{"compound": "CaPt₂GeSi", "space_group": "No. 129", "method": "r²SCAN", "length of lattice vector a [angstrom]": 4.279, "lattice parameter c [angstrom]": 9.869, "crystallographic density Dx [g/cm^3]": 9.757, "mean distance to the closest neighbouring atom [angstrom]": 2.585}
{"compound": "C₅H₁₀N₁₀O₂", "space_group": "No. 2", "system": "under 2 GPa", "method": "HSE06+D3", "length of lattice vector a [angstrom]": 6.860, "cell length b [angstrom]": 7.596, "lattice parameter c [angstrom]": 9.884, "crystallographic density Dx [g/cm^3]": 1.624, "mean distance to the closest neighbouring atom [angstrom]": 1.128, "shortest H–neighbor distance in the first coordination shell [angstrom]": 1.026, "experimental value": "C5H10N10O2 (P-1): a = 7.296, b = 7.97, c = 10.126 Å (single crystal, 100 K, single-crystal X-ray diffraction, on the paper's own axes)"}
{"compound": "InGa₄Al₂As₇", "space_group": "No. 160", "method": "r²SCAN", "length of lattice vector a [angstrom]": 4.054, "lattice parameter c [angstrom]": 69.64, "crystallographic density Dx [g/cm^3]": 4.886, "mean distance to the closest neighbouring atom [angstrom]": 2.465}
{"compound": "HfAu₅Zn₄", "space_group": "No. 123", "system": "(001) biaxial strain, ε = -2%", "method": "r²SCAN", "length of lattice vector a [angstrom]": 3.081, "lattice parameter c [angstrom]": 17.04, "crystallographic density Dx [g/cm^3]": 14.62, "mean distance to the closest neighbouring atom [angstrom]": 2.749, "shortest Zn–neighbor distance in the first coordination shell [angstrom]": 2.730, "maximum distance from Zn to its first-shell neighbors [angstrom]": 2.738}